First-principles data

- Ti2Ni-type Hf₂Pt, Zr_Hf (14-fold site), 1 in 16: HSE (remark: doubtful: it includes the strain energy of another functional's geometry) substitution energy 0.1 eV
- cubic Cs₂ScAgF₆ [Fm3̄m, No. 225], neutral Ag_Sc, 40-atom cell: r²SCAN calculated widest gap near the Fermi level 3.369 eV, calculated gap between filled and empty levels 0.000 eV
- CsKNa2Te2 [P-3m1], (10-10) surface, 13.9 Å film: HSE calculated smallest direct gap 1.980 eV
- ZrS₂I₂, atomically thin sheet: LDA electron affinity 4.9 eV
- orthorhombic BeZnS₂ [Pmn2₁, No. 31]: r²SCAN formation energy -1.1 eV per atom
- TiNbMoAl [P4mm], (110) surface, 9.2 Å film: r²SCAN surface energy 2.3 J/m²
- monoclinic LaCuO₃ [P2₁/c, No. 14]: GGA-PBEsol volume 15 Å³ per atom [lab value: LaCuO3 (P4/mmm): volume 11.59 Å³/atom (diffraction)]
- MgSc2HfN4 [P2/m], neutral Sc vacancy (site 2 of 2), 32-atom cell: HSE calculated widest gap near the Fermi level 0.835 eV, calculated gap between filled and empty levels 0.000 eV